{"compound": "BaSnO3", "space_group": "Pm-3m", "system": "at 8 GPa", "method": "PET-OMAD-S+D3(BJ) (machine-learned potential)", "remark": "without LO-TO splitting", "highest-frequency Γ mode without LO–TO splitting [1/cm]": 705, "measured": "BaSnO3 (cubic perovskite, Pm-3m): highest zone-centre phonon 723 cm⁻¹ (single crystal, LO3 mode, flux-grown, far-IR spectroscopy)"}
{"compound": "ordered Ga₀.₇₅In₀.₂₅Sb", "space_group": "P3m1, trigonal", "method": "PET-MAD-S 1.6 (machine-learned potential)", "remark": "without LO-TO splitting", "highest-frequency Γ mode without LO–TO splitting [1/cm]": 217}
{"compound": "WMo3S8", "space_group": "P-6m2", "method": "GFN1-xTB (tight binding)", "remark": "doubtful: it relaxed to a cell whose proportions differ from the given one's by over 8%; without LO-TO splitting", "highest-frequency Γ mode without LO–TO splitting [1/cm]": 443}
{"compound": "Mg₄VN₄", "space_group": "P4̄3m, cubic", "method": "DFT (PBEsol)", "remark": "without LO-TO splitting", "highest-frequency Γ mode without LO–TO splitting [1/cm]": 607}
{"compound": "cubic CaTiO3", "space_group": "Pm-3m", "method": "DFT (PBEsol)", "remark": "without LO-TO splitting", "highest-frequency Γ mode without LO–TO splitting [1/cm]": 590}
{"compound": "Cs₃BrI₂", "space_group": "I4/mmm, tetragonal", "method": "SevenNet-l3i5 (machine-learned potential)", "remark": "without LO-TO splitting", "highest-frequency Γ mode without LO–TO splitting [1/cm]": 67}
{"compound": "GeSnO₃", "space_group": "Amm2, orthorhombic", "method": "DFT (PBE)", "remark": "without LO-TO splitting", "highest-frequency Γ mode without LO–TO splitting [1/cm]": 658}
{"compound": "ZrC (zirconium(IV) carbide)", "space_group": "Fm3̄m, cubic", "system": "same cell size and shape as TiC", "method": "PET-OMAD-S (machine-learned potential)", "remark": "without LO-TO splitting", "highest-frequency Γ mode without LO–TO splitting [1/cm]": 660}
{"compound": "KLaTiO4", "space_group": "P4/nmm", "method": "DFT (PBEsol)", "remark": "without LO-TO splitting", "highest-frequency Γ mode without LO–TO splitting [1/cm]": 862}
{"compound": "SnSiC2", "space_group": "P-4m2", "system": "-3% biaxial strain in the (110) plane", "method": "DFT (PBEsol)", "remark": "without LO-TO splitting", "highest-frequency Γ mode without LO–TO splitting [1/cm]": 731}
{"compound": "RuO2", "space_group": "P42/mnm", "method": "r2SCAN meta-GGA", "remark": "without LO-TO splitting", "highest-frequency Γ mode without LO–TO splitting [1/cm]": 711, "measured": "highest zone-centre phonon 715 cm⁻¹ (rutile, B2g, highest of Raman-active modes only, Raman scattering)"}
{"compound": "tetragonal zirconium oxide sulfide", "system": "(001)-plane biaxial strain: +1.5%, cell clamped out of plane", "method": "DFT (PBE)", "remark": "without LO-TO splitting", "highest-frequency Γ mode without LO–TO splitting [1/cm]": 524}
{"compound": "PdNi₇", "space_group": "P2/m, monoclinic", "method": "MACE-MPA-0 (machine-learned potential)", "remark": "without LO-TO splitting", "highest-frequency Γ mode without LO–TO splitting [1/cm]": 288}
{"compound": "HfAu₂", "space_group": "I4/mmm, tetragonal", "method": "DFT (PBEsol)", "remark": "without LO-TO splitting", "highest-frequency Γ mode without LO–TO splitting [1/cm]": 148}
{"compound": "CuNi₃", "space_group": "Pm3̄m, cubic", "system": "at 2 gigapascals", "method": "DFT (PBEsol)", "remark": "without LO-TO splitting", "highest-frequency Γ mode without LO–TO splitting [1/cm]": 300}
{"compound": "Li₅HfNAs₂", "space_group": "P4/mmm, tetragonal", "method": "DFT (PBEsol)", "remark": "without LO-TO splitting", "highest-frequency Γ mode without LO–TO splitting [1/cm]": 614}
{"compound": "TiReSi", "space_group": "P6̄2m, hexagonal", "system": "+3% [0001] uniaxial strain", "method": "DFT (PBE)", "remark": "without LO-TO splitting", "highest-frequency Γ mode without LO–TO splitting [1/cm]": 464}
{"compound": "ScCl₃ (scandium trichloride)", "space_group": "R3̄, rhombohedral", "system": "(0001)-plane biaxial strain: +4.5%, cell clamped out of plane", "method": "PET-OMat-S+D3(BJ) (machine-learned potential)", "remark": "without LO-TO splitting", "highest-frequency Γ mode without LO–TO splitting [1/cm]": 326}
{"compound": "rutile-type calcium dibromide", "system": "-1% [110] uniaxial strain", "method": "DFT (PBEsol)", "remark": "without LO-TO splitting", "highest-frequency Γ mode without LO–TO splitting [1/cm]": 208}
{"compound": "Si₃Sb₄", "space_group": "P6₃/m, hexagonal", "method": "PET-OMat-S (machine-learned potential)", "remark": "without LO-TO splitting", "highest-frequency Γ mode without LO–TO splitting [1/cm]": 321}
{"compound": "CdZnSSe", "space_group": "P3m1, trigonal", "system": "(0001)-plane biaxial strain: +0.5%", "method": "DFT (PBE)", "remark": "without LO-TO splitting", "highest-frequency Γ mode without LO–TO splitting [1/cm]": 279}
{"compound": "BiSc₂Ga₃N₆", "space_group": "P3m1, trigonal", "method": "PET-MAD-S 1.6 (machine-learned potential)", "remark": "without LO-TO splitting", "highest-frequency Γ mode without LO–TO splitting [1/cm]": 641}
{"compound": "alpha-quartz silicon(IV) oxide", "space_group": "P3₁21, trigonal", "system": "(0001)-plane biaxial strain: -1.5%, cell clamped out of plane", "method": "PET-OMat-S (machine-learned potential)", "remark": "without LO-TO splitting", "highest-frequency Γ mode without LO–TO splitting [1/cm]": 1133, "measured": "unstrained SiO2 (P3221): highest zone-centre phonon 1157 cm⁻¹ (1.5 K, infrared reflectivity fit)"}
{"compound": "ordered AlSb₀.₅As₀.₅", "space_group": "Pmn2₁, orthorhombic", "method": "DFT (PBE)", "remark": "without LO-TO splitting", "highest-frequency Γ mode without LO–TO splitting [1/cm]": 353}